Compound  Symmetry  System  measured  Functional  Remark  Result
Nb3Ir  Pm-3n  -  -  HSE06  -  density of states within about 0.2 eV of the Fermi energy 0.275 states/eV per atom
NbSe$_6$TaTe$_2$W$_2$  P3m1, #156  -  -  MS-PBEl  doubtful: it includes the strain energy of another functional's geometry  E$_f$ -0.34 eV atom⁻¹
AlCuSe$_4$Sn  Imma, #74  -  -  EV93  -  median optical transition energy 4.035 eV
Al$_6$Si$_5$  R-3c, #167  uniaxial strain ∥ [0001]: +2%  -  PBEsol  -  directionally averaged hole effective mass (harmonic mean) 0.330 mₑ; E$_{strain}$ 3.301 meV/atom; uniaxial stress σ (positive in tension) 2.815 GPa
C$_8$H$_{32}$N$_4$O$_{16}$P$_4$  I-4, #82  under 1 GPa  -  rVV10  doubtful: two programs disagree under rVV10  directionally averaged hole effective mass (harmonic mean) 8.930 mₑ
AgF$_6$Re  R-3, #148  -  -  OFR2  -  magnetization M 0.25 Bohr magnetons per atom
C$_{20}$H$_{20}$S$_2$  P-1, #2  under 1 GPa  -  HSE06+D3  -  lattice constant a 4.451 angstrom; b-axis lattice constant 7.596 angstrom; cell length c 11.24 angstrom; theoretical density 1.443 g/cm^3; average nearest-neighbor distance 1.175 angstrom; shortest bond length from C to its first coordination sphere 1.081 angstrom
Cs$_6$Hg$_4$KP$_4$Rb  Cm, #8  -  -  r2SCAN  doubtful  directionally averaged hole effective mass (harmonic mean) 1.633 mₑ
Al$_6$CoCuPt$_4$  I4/mmm, #139  +1% biaxial strain parallel to (001)  -  TASK  -  density of states within about 0.4 eV of the Fermi energy 0.310 states/eV per atom
IrO$_6$RbSb  P312, #149  same cell size and shape as RbIrAsO$_6$  -  PBEsol  -  density of states within about 0.2 eV of the Fermi energy 0.921 states/eV per atom
AsCl$_6$Li$_2$Rb  R-3, #148  -  -  WC  doubtful: it includes the strain energy of another functional's geometry  E$_f$ -1.46 eV atom⁻¹
Ca2MgRhO6  R-3  -  -  PBEsol  -  mean atomic volume 11.3 Å³/atom
AlNiScZn  F-43m, #216  -  -  MACE-MPA-0 (machine-learned potential)  -  v$_L$ (polycrystal) 5.473 km/s; polycrystalline transverse sound velocity 2.803 km/s; Debye characteristic temperature from elastic data 378.9 K
C$_3$F$_6$  P-1, #2  under 1 GPa  -  DD-r2SCANH  -  theoretical smallest valence-to-conduction band gap at the same k-point 9.901 eV
Au$_3$MoNi  C2/c, #15  -  -  PBEsol  -  E$_f$ 0.20 eV atom⁻¹
Al$_2$InN$_4$Y  C2/m, #12  -  -  r2SCAN  -  compression modulus 208 GPa
AuPt$_3$Y$_2$  P4mm, #99  -  -  SevenNet-0 (machine-learned potential)  -  compression modulus 112 GPa
AsCZr$_6$  R-3, #148  -  -  PBEsol  -  lowest optical-branch frequency at the BZ center (negative for an imaginary mode) 61.30 cm^-1
Al$_2$MnO$_6$Ti  R3, #146  +0.5% biaxial strain parallel to (0001)  -  PBEsol  not the ground state  theoretical bandgap 1.04 eV
AuCuSn$_8$  C222, #21  +1.6% biaxial strain parallel to (010)  -  PBEsol  -  density of states within about 0.2 eV of the Fermi energy 0.458 states/eV per atom; E$_{strain}$ 3.128 meV/atom; average in-plane normal stress (+ tensile, − compressive) 1.440 GPa
CaNiO$_2$  P4/mmm, #123  under 4 GPa  -  PBEsol+SOC  doubtful  largest on-site spin moment 0.349 Bohr magnetons
BrCl$_3$Cs$_2$I$_2$Sn  Amm2, #38  -  -  EV93  doubtful  directionally averaged hole effective mass (harmonic mean) 1.089 mₑ
F$_6$GaTl  R-3, #148  -  -  PET-MAD-S 1.6 (machine-learned potential)  -  compression modulus 34 GPa
BiGeScSe$_2$Y$_3$  Pm, #6  -  -  MS-PBEl  -  density of states within about 0.2 eV of the Fermi energy 0.269 states/eV per atom
GaHfNi  P-62m, #189  under uniaxial strain of +3% in the [0001] direction, other dimensions fixed  -  SCAN  -  density of states within about 0.2 eV of the Fermi energy 0.366 states/eV per atom
Co$_4$Hf$_3$Ir$_4$Rh  P2/m, #10  -  -  PET-OMat-S (machine-learned potential)  -  E$_f$ -0.54 eV atom⁻¹
Ge$_6$H$_{12}$N$_3$OP  R3m, #160  -  -  r2SCAN+D3(BJ)  -  m$_e$* 0.92 mₑ
GdTe$_2$  P4/nmm, #129  uniaxial strain ∥ [001]: -1%  -  HSE06  -  magnetization M 2.32 Bohr magnetons per atom
stannite Cu2CdSiTe4  I-42m  -4.5% biaxial strain in the (100) plane, other dimensions held  -  PBEsol  -  E$_{strain}$ 48.05 meV/atom; average in-plane normal stress (+ tensile, − compressive) -6.854 GPa
K2SF2Cl4  I4/mmm  -  -  SevenNet-l3i5 (machine-learned potential)  -  E$_f$ -1.35 eV atom⁻¹
Ag$_3$PS$_4$  Pmn2$_1$, #31  strained +2.25% in shear between [001] and [010]  unstrained Ag3PS4 (Pmn21): optical gap 2.43 eV (at room temperature, by diffuse reflectance)  r2SCAN  -  theoretical bandgap 1.57 eV
TaCrGe  P-62m  -  -  HSE06  -  theoretical bandgap 0.00 eV